First-principles data

Calculations on Y4Ge3 (I-43d, #220) with a learned potential, quasi-harmonic to first order, on a structure that the potential relaxed and DFT didn't yield a thermal expansion along c at 300 K by a learned potential of 9.5 10⁻⁶/K. Calculations on ZrNi2Si2 (I4/mmm) with DFT-PBEsol yield a volume of 13.4 Å³ per atom. Experiment gives it a volume of 13.61 Å³/atom (diffraction).